When NbTa₃AsN₃ [Cm] is calculated with r²SCAN+SOC, the D(E) averaged from about 0.2 eV below to about 0.2 eV above EF is 0.063 states/eV per atom.
When TaNb2Os3Rh6 [C2/m] is calculated with optPBE-vdW, the D(E) averaged from about 0.4 eV below to about 0.4 eV above EF is 0.749 states/eV per atom and the enthalpy of mixing ΔH_mix from the P4/mmm end members TaOsRh₂ and NbOsRh₂ is -0.043 meV per atom.
We ran rev-vdW-DF2 on CuPt-ordered In₀.₅Al₀.₅P [R3m] (-3% biaxial (0001) strain at constant perpendicular cell length) and found that its computed min. direct gap is 1.636 eV. When In0.5Al0.5P (alloy, F-43m) is measured, the smallest direct gap is 2.61 eV (film, 6e+17 carriers per cm³, p-type cladding layer in laser structure, photoreflectance).
We ran Stillinger-Weber (force field) on Zn₂Hg₂Cd₃Te₇ [R3m] and found that its lowest optical phonon frequency at Γ (imaginary shown as negative) is 18.80 cm^-1.
When AlHfTi₆ [P-6m2] (+1% biaxial (0001) strain at constant perpendicular cell length) is calculated with GGA-PBEsol, the D(E) averaged from about 0.2 eV below to about 0.2 eV above EF is 0.923 states/eV per atom, the E_strain is 2.924 meV per atom and the mean in-plane stress (negative in compression) is 2.565 GPa.
We ran PET-MAD-S 1.6+D3(BJ) (machine-learned potential) on skippenite (Bi₂Se₂Te) [R-3m] (at 1.5 GPa) and found that its volume per atom is 30 Å3/atom. Experiment gives Bi2Se2Te (R-3m) at ambient pressure a volume of 29.43 Å³/atom (diffraction).
When CuAu-ordered InAgSe₂ is calculated with PET-MAD-S 1.6 (machine-learned potential), the volume per atom is 28 Å3/atom. Experimentally, InAgSe2 (I-42d) has a volume of 27.27 Å³/atom (diffraction).
We ran HSE on FeSc₅Po₆ [P-31m] (remark: not the ground state) and found that its heat of formation is -0.9 eV/atom.
We ran OFR2 on RhAuMnHf [F-43m] and found that its heat of formation is -0.4 eV/atom.
When Ag₂Au₂ZrScMg₂ [P-4m2] is calculated with PET-OMat-S (machine-learned potential), the elastic stiffness constant C44 is 41.07 GPa, the ν_VRH is 0.365, the isotropic aggregate VP is 3.814 km/s, the aggregate shear-wave velocity VS is 1.757 km/s and the Debye temperature ΘD from the average sound velocity is 220.8 K.
We ran r²SCAN on wurtzite ZnS [P6₃mc] (uniaxial [1-100] strain of +2.25%) and found that its volume per atom is 20 Å3/atom. Experiment gives unstrained ZnS (P63mc) a volume of 19.81 Å³/atom (diffraction).
We ran GGA-PBEsol on LuY₃Ba₄O₁₀ [Cm] (biaxially strained by -1% in the (010) plane) (remark: without LO-TO splitting) and found that its highest phonon wavenumber at q = 0 (without LO–TO splitting) is 666 cm^-1.